First-principles data

Formula & Space group & System & Method & Remark & Result & experiment \\
\hline
α-Zn$_{3}$V$_{2}$O$_{8}$ & - & - & PBE+U & - & ΔH$_{f}$ -2.08 eV atom⁻¹ & - \\
Ge$_{2}$CO$_{2}$ & I$\bar{4}$m2, no. 119 & (001) plane strained biaxially by -0.8% & PBE+D3(BJ) & - & low-frequency dielectric constant 8.9 & - \\
AlCu & R$\bar{3}$m, no. 166 & uniaxially strained by -1.2% along [0001] & GGA-PBEsol & without LO-TO splitting & highest optical phonon frequency at Γ 318 1/cm & - \\
YIn$_{5}$N$_{6}$ & C2/m, no. 12 & - & PET-OMat-S (machine-learned potential) & - & lowest zone-centre optic mode frequency (negative when imaginary) 104.4 1/cm & - \\
Na2LiSc3S6 & P2/m & at 20 GPa & HSE06 hybrid DFT & - & calculated E$_{g}$^dir 0.303 eV & - \\
Sr$_{2}$HfTaO$_{6}$ & C2/m, no. 12 & - & LAK & doubtful: it includes the strain energy of another functional's geometry & ΔH$_{f}$ -3.44 eV atom⁻¹ & - \\
CSi$_{7}$ & R3, no. 146 & - & GFN1-xTB (tight binding) & - & atomic volume 17.3 Å³ per atom & - \\
orthorhombic perovskite KNbO$_{3}$ & - & - & MACE-MPA-0 (machine-learned potential) & - & atomic volume 13.7 Å³ per atom & volume = 12.94 Å³/atom (diffraction) \\
TiV$_{3}$Co$_{4}$Si$_{4}$ & Pm, no. 6 & - & revTPSS & - & density of states within about 0.4 eV of the Fermi energy 0.713 states/eV per atom & - \\
ordered Hf$_{0.25}$Zr$_{0.25}$Ti$_{0.5}$S$_{2}$ & Cmm2, no. 35 & ε$_{biax}$ = +2% in the (001) plane, all other strains zero & MACE-MPA-0 (machine-learned potential) & - & total energy per atom referenced to zero strain 8.759 meV per atom; mean in-plane stress (negative in compression) 3.126 GPa & - \\
PbIrPAs & P3m1 & - & WC & - & atomic volume 23.7 Å³ per atom & - \\
Cu4TiS4 & I-42m & -4.5% biaxial strain in the (001) plane & GGA-PBEsol & doubtful & direction-averaged hole mass m$_{h}$ (harmonic mean) 1.148 m_e & - \\